Computed values

- VPdGa$_2$ [P4/mmm, No. 123]: HSE06 hybrid DFT volume 14.1 Å³ per atom
- InGaAl₂N₄ [C2/m], at 12 gigapascals: PBE0 volume 9.2 Å³ per atom
- BaAgP [P6$_3$/mmc, No. 194]: revTPSS volume 25.6 Å³ per atom [measured: volume 25.76 Å³/atom (diffraction)]
- Ra$_2$LaMoO$_6$ [Fm$\bar{3}$m, No. 225], -1% biaxial strain in the (001) plane: PET-MAD-S 1.6 (machine-learned potential) volume 16.2 Å³ per atom
- manganese aluminum germanide (MnAlGe) [Pnma, No. 62]: HSE06 hybrid DFT volume 12.7 Å³ per atom [measured: MnAlGe (P4/nmm): volume 15.15 Å³/atom (diffraction)]
- YZrP$_2$ [C2/m, No. 12]: PET-MAD-S 1.6 (machine-learned potential) volume 20.6 Å³ per atom
- Cu$_2$TiP$_2$ [P$\bar{3}$m1, No. 164]: DFT-LDA volume 13.5 Å³ per atom
- CaCu$_2$Te$_2$ [P$\bar{3}$m1, No. 164]: SevenNet-l3i5 (machine-learned potential) volume 24.3 Å³ per atom
- AuCu$_2$VSe$_4$ [P$\bar{4}$2m, No. 111]: DFT (PBEsol) volume 22.6 Å³ per atom
- stannite copper cadmium germanium sulfide: r2SCAN meta-GGA volume 19.8 Å³ per atom [measured: Cu2CdGeS4 (Pmn21): volume 19.85 Å³/atom (diffraction)]
- SiSn [Pnnm]: r2SCAN meta-GGA volume 27.0 Å³ per atom
- HfNb4Mo [Amm2]: r²SCAN+D3(BJ)-ATM volume 18.0 Å³ per atom
- B$_2$NP [P$\bar{4}$m2, No. 115], at 2 GPa: r2SCAN meta-GGA volume 8.6 Å³ per atom
- InGa$_4$As$_5$ [R3m, No. 160]: PET-OMat-S (machine-learned potential) volume 25.0 Å³ per atom
- CsNaZn$_2$Sb$_2$ [P$\bar{3}$m1, No. 164]: r2SCAN meta-GGA volume 30.9 Å³ per atom
- SrZnO2 [P4/mmm]: SCAN volume 13.8 Å³ per atom [measured: SrZnO2 (Pnma): volume 13.90 Å³/atom (diffraction)]
- ScSb$_3$Se$_4$Te$_2$ [Pm, No. 6]: HSE06+D3(BJ) volume 26.5 Å³ per atom
- In$_4$O$_5$Te [C2/m, No. 12]: DFT (PBEsol) volume 17.1 Å³ per atom
- Bi$_2$Sb$_2$SeTe$_5$ [C2/m, No. 12]: DFT-LDA volume 31.4 Å³ per atom
- TaW$_2$Nb$_2$ [I4/mmm, No. 139]: r²SCAN+SOC volume 17.0 Å³ per atom
- Hg2PdCu3 [P-3m1]: r²SCAN+SOC volume 15.0 Å³ per atom
- Mn$_2$SnSe$_4$ [P2/m, No. 10]: HSE06 hybrid DFT volume 23.4 Å³ per atom
- BaMgZnGa2 [I-4m2]: HSE06 hybrid DFT volume 24.2 Å³ per atom
- ZrNb$_2$Mo$_3$ [P4/mmm, No. 123]: r²SCAN+SOC volume 17.3 Å³ per atom